{"compound": "CrTiTaO6", "space_group": "P4_2nm", "method": "r2SCAN+U", "largest atomic moment [μB]": 2.43, "magnetisation [T]": 0.00, "lead of parallel spins over the best other order [meV per magnetic atom]": -2}
{"compound": "ZnNi(CN)2", "space_group": "P3m1", "method": "DFT (r2SCAN)", "density [g/cm³]": 4.12, "energy above competing phases [meV/atom]": 481, "cohesive energy [eV/atom]": 4.79}
{"compound": "double perovskite Sr2ZnTeO6", "space_group": "I4/m", "method": "DFT (r2SCAN)", "volume [Å³/atom]": 12.6}
{"compound": "BaBiO2Br", "space_group": "Cmmm", "method": "r2SCAN+rVV10", "net moment [μB/atom]": 0.00}
{"compound": "ZrTaNbB4", "space_group": "Imm2", "method": "DFT-PBE", "density [g/cm³]": 8.88, "energy above competing phases [meV/atom]": 20, "cohesive energy [eV/atom]": 7.50, "states at Fermi level [per eV per atom]": 0.15}
{"compound": "Y12Ni5Cu2", "space_group": "Imm2", "method": "DFT (r2SCAN)", "energy of formation [eV/atom]": -0.21}
{"compound": "Cs2FeCuH6", "space_group": "P-3m1", "method": "DFT (r2SCAN)", "energy of formation [eV/atom]": -0.15}
{"compound": "rock salt burnt lime", "space_group": "Fm-3m", "system": "start: r²SCAN", "expt.": "band gap 7.0 eV", "method": "GW (G0W0 from r2SCAN)", "computed band gap [eV]": 6.45}